First-principles data

At the DFT-r2SCAN level, ZrMoP (#189) shows an atomic volume of 16.0 Å3/atom. At the DFT-r2SCAN level, the (110) face of L21 Co2VSi (terminated by Co2VSi over Co2VSi) shows an electron work function of 4.65 eV. At the r²SCAN+U level, the (001) face of double perovskite Ca2NiWO6 (terminated by half a layer of Ca2O2 over 2 O) shows a γ_surf of 1.42 J m-2. At the r²SCAN with HSE06 band edges level, a nitrogen-for-oxygen substitution in ordered In1.5Ga0.5O3 (#206) shows a number of unpaired electrons (q = +3) of 2, a number of unpaired electrons (q = +2) of 1, a number of unpaired electrons (q = +1) of 0.00, a number of unpaired electrons (q = 0) of 1 and a number of unpaired electrons (q = -1) of 0.00. At the r²SCAN+rVV10 level, Ga2TeSe2 (I41md) shows an atomic volume of 28.3 Å3/atom. In the lab, it shows a volume of 28.26 Å³/atom (diffraction). According to r²SCAN with HSE06 band edges, the hydrogen interstitial in burpalite (Na2CaZrSi2O7F2) has a (+/-) charge transition level above the VBM of 4.51 eV and a (+/-) charge transition level below the CBM of 2.22 eV. At the DD-RSH-CAM level, Li on Ca's site in breyite (CaSiO3) (P-1) (site 2i at 0.41 0.77 0.35) shows a (+/-) charge transition level above the VBM of 2.56 eV and a (+/-) charge transition level below the CBM of 6.31 eV. According to DFT-HSE06, a complex of a silicon-for-gallium substitution and a vacant indium site in CuAu-I ordered In0.5Ga0.5As (ordered alloy) (remark: Si_Ga–v_In(-1) can rearrange into a lower defect; Si_Ga–v_In can rearrange into a lower defect) has a (0/-) charge transition level above the VBM of 0.23 eV and a (0/-) charge transition level below the CBM of 0.40 eV. At the r²SCAN+rVV10 level, the (102) face of MgCdZn2Te4 (#121) (terminated by MgCdZn2Te4 over MgCdZn2Te4, from the bulk band edges) shows a conduction band minimum below the vacuum level of 3.77 eV. According to DFT-r2SCAN, the (130) face of BaPbSi2O6 (#63) (terminated by 2 O (out of Si2O2) over O, 2 Si (out of Si2O2) and Pb) has a γ_surf of 0.83 J m-2. At the DFT-r2SCAN level, the (101) surface of RhPt4 (I4/m) (ending in half a plane of Rh over Pt) shows a local magnetic moment of the topmost Rh atoms of 1.00 μ_B and a local magnetic moment of the topmost Pt atoms of 0.24 μ_B. According to r²SCAN+rVV10, CuAsCl (R-3m) has a relaxation strain of the exfoliated layer of -0.4 %, a center-to-center distance between adjacent layers in the bulk of 10.62 Å and a distance of closest approach between atoms of different layers of 3.61 Å. According to r²SCAN+rVV10 with HSE06 band edges, O vacancy in C15H18N2O2S (P-1) (site 2i at 0.37 0.4 0.71, in equilibrium with the phases into which the crystal would decompose) has a formation energy in the +1 charge state with the Fermi level at the valence band maximum of -0.26 eV and a formation energy in the 0 charge state with the Fermi level at the valence band maximum of 0.09 eV. At the DFT-r2SCAN level, a dilute Al solute in ZrTiN2 (P4/mmm) (remark: it replaces Zr) shows an enthalpy of dissolution per solute atom at saturation of 1.05 eV and a ΔV of -7.8 Å³ per solute atom. According to r²SCAN with HSE06 band edges, a niobium-for-silicon substitution in alpha-silicon nitride (#159) (Wyckoff 6c, x = 0.08, y = 0.51, z = 0) has a number of unpaired electrons (q = +1) of 0.00, a number of unpaired electrons (q = 0) of 1, a number of unpaired electrons (q = -1) of 2 and a number of unpaired electrons (q = -3) of 0.00. At the DFT-r2SCAN level, the (11-1) face of HgCd5O6 (#12) (terminated by O over 2 Cd) shows a γ_surf of 0.85 J m-2.